When Cs₂Hg₃I₈ (space group Cm, no. 8) is calculated with rev-vdW-DF2, the atomic volume is 44.9 Å^3/atom. In experiments on it, the volume is 45.23 Å³/atom (294 K, diffraction).
We ran r2SCAN+D4 on CrB (chromium monoboride) (space group Cmcm, no. 63) and found that its atomic volume is 8.2 Å^3/atom. Measurements on CrB (Cmcm) find a volume of 8.55 Å³/atom (diffraction).
We ran G₀W₀@r2SCAN, plus r2SCAN's shift by spin-orbit coupling on α-zinc phosphide (space group P4₂/nmc, no. 137) (single point on the r2SCAN geometry) and found that its computed bandgap is 1.20 eV. Experimentally, it has a band gap of 1.5 eV (300 K, direct).
When FeGa₃ (iron trigallide) (space group P4₂/mnm, no. 136) is calculated with revPBE+D3, the a-axis length is 6.197 angstrom and the lattice constant c is 6.436 angstrom. When FeGa3 (P42/mnm) is measured, a = 6.266, c = 6.559 Å (Guinier X-ray powder diffraction).
When B1 lithium bromide is calculated with AM05, the bulk modulus B is 25 GPa. As measured, it has a bulk modulus of 23.8 GPa (NaCl structure, 298 K, adiabatic).
We ran mTASK on body-centered cubic silver(I) phosphate (single point on the r2SCAN geometry) and found that its computed minimum direct band gap is 1.65 eV.
We ran optB88-vdW on CsCl-type CsBr (space group Pm-3m) and found that its longitudinal sound velocity is 2.63 km s⁻¹, its transverse acoustic velocity is 1.52 km s⁻¹ and its Debye temperature θD is 148 K. As measured, it has a longitudinal speed of sound of 2.491 km/s (CsCl type, single crystal, 286 K, Hill average of single-crystal constants, ultrasonic pulse), a transverse speed of sound of 1.413 km/s (CsCl type, single crystal, 286 K, Hill average of single-crystal constants, ultrasonic pulse) and a Debye temperature of 149 K (from elastic constants, ultrasonic elastic constants at low temperature).
When aragonite-type lead carbonate is calculated with PBE0, the atomic volume is 13.7 Å^3/atom. In experiments on it, the volume is 13.54 Å³/atom (diffraction).